First-principles data

1. HgCs2Se2 in C2/m, on the lattice of Cs2HgPo2: HSE06 (remark: doubtful: a control may not isolate what it is meant to, or may not be quite as described) calculated band gap 2.8 eV [experimental value: unstrained HgCs2Se2 (Pbam): band gap 2.9 eV (powder, diffuse reflectance)]
2. TeSe in P6_3mc: HSE06 (remark: doubtful: it includes the strain energy of another functional's geometry) energy relative to the P1 structure 325.6 meV/atom
3. Bi2Ca2Sr2Se in I4/mmm, at 2 GPa: ωB97X calculated smallest direct gap 4.526 eV, median energy of the optical transitions 7.089 eV
4. NbGeSi2O8 in Pm: PBEsol volume 9 Å³/atom
5. Ba2Li4Sn2SeS5Te2 in Cm: HLE16 electron effective mass 0.97 m_e
6. BaGa4O7 in Pmn21: DD-r²SCANH calculated band gap 6.1 eV
7. L12 Cu3Pt, +3% uniaxial strain along [110], other dimensions held: PBEsol (remark: doubtful) mean Fermi velocity 5.256 10⁵ m/s
8. Pb2VLiO6 in R3: MS-B86bl (remark: doubtful: it includes the strain energy of another functional's geometry) formation energy -1.5 eV/atom